Calculated properties

| formula | space group | system | observed | functional | remark | result |
|---|---|---|---|---|---|---|
| SrAl$_4$ | I4/mmm | - | - | DFT-r2SCAN | - | D(E) averaged from about 0.2 eV below to about 0.2 eV above E$_F$ 0.234 states/eV per atom |
| YGaO$_3$ | P3m1 | - | - | MACE-MPA-0+D3(BJ) (machine-learned potential) | - | elastic modulus C$_{44}$ 63.59 GPa; isotropic Poisson ratio (VRH) 0.341; longitudinal acoustic velocity (polycrystalline average) 5.106 km/s; aggregate shear-wave velocity V$_S$ 2.508 km/s; Debye temperature from elastic constants 360.7 K |
| Nb$_2$O$_5$ | Pbam | +1% uniaxial strain parallel to [010] | - | DFT-r2SCAN | - | d$_{max}$ from Nb to its first coordination shell 2.098 Å; average strain perpendicular to the loading direction -0.780 % |
| CaTeO4 | Cmcm | - | - | MACE-MPA-0 (machine-learned potential) | - | arithmetic mean of the Voigt and Reuss shear moduli 17.65 GPa; Hill Young's modulus E$_H$ 44.04 GPa; isotropic Poisson ratio (VRH) 0.248; longitudinal acoustic velocity (polycrystalline average) 3.661 km/s; aggregate shear-wave velocity V$_S$ 2.120 km/s; Debye temperature from elastic constants 276.1 K |
| CuCd | Pm$\bar{3}$m | (001)-plane biaxial strain: +1.5% | - | DFT-r2SCAN | without LO-TO splitting | highest optical phonon frequency at Γ 163 cm^-1 |
| BaCaHg$_2$O$_4$ | P4/mmm | - | - | DFT-PBE | - | ΔE$_f$ -1.36 eV per atom |
| MgZn$_2$O$_3$ | P3m1 | - | - | PET-OMat-S (machine-learned potential) | - | volume per atom 12.3 Å³ per atom |
| MoAg | Cmmm | - | - | DFT-PBE | doubtful | min. optical phonon freq. at Γ (imag. as negative) 81.90 cm^-1 |
| InAu$_3$O$_2$ | Pmma | +0.75% uniaxial strain parallel to [001] | - | DFT-r2SCAN | - | length of lattice vector a 7.599 Å; lattice parameter b 6.112 Å; cell length c 4.996 Å; theoretical density 10.56 g/cc; average nearest-neighbor distance ⟨d$_{NN}$⟩ 2.095 Å; minimum distance from In to its nearest neighbors 2.384 Å |
| InGa$_3$O$_6$ | Cm | under an applied pressure of 9 GPa | - | PBE+D3(BJ) | - | m$_e$* 0.22 m0 |
| TaTiN$_2$ | Imm2 | (010)-plane biaxial strain: +1% | - | DFT-PBE | - | d$_{max}$ from Ta to its first coordination shell 2.205 Å; lattice strain perpendicular to the (010) planes -0.293 % |
| In$_3$AlPAs$_3$ | R3m | (0001)-plane biaxial strain: -0.75% | - | DFT (LDA) | - | length of lattice vector a 4.131 Å; cell length c 40.97 Å; theoretical density 5.159 g/cc; average nearest-neighbor distance ⟨d$_{NN}$⟩ 2.509 Å; minimum distance from P to its nearest neighbors 2.519 Å; d$_{max}$ from P to its first coordination shell 2.528 Å |
| PdNi$_3$ | R$\bar{3}$m | - | - | MACE-MPA-0 (machine-learned potential) | - | bulk modulus 201 GPa |
| PtFe | R$\bar{3}$m | (0001)-plane biaxial strain: -3% | unstrained PtFe (P4/mmm): saturation moment per atom 1.7 μB (magnetization) | optB86b-vdW | not the ground state | net magnetization 0.00 Bohr magnetons per atom |
| ScZnAlO$_4$ | R3m | (0001)-plane biaxial strain: -2% | - | vdW-DF-cx | - | calculated E$_g$ 3.40 eV |
| BaPbV$_2$Se$_6$ | P$\bar{6}$m2 | under an applied pressure of 2 GPa | - | DFT-PBE | - | calculated E$_g$ 0.00 eV |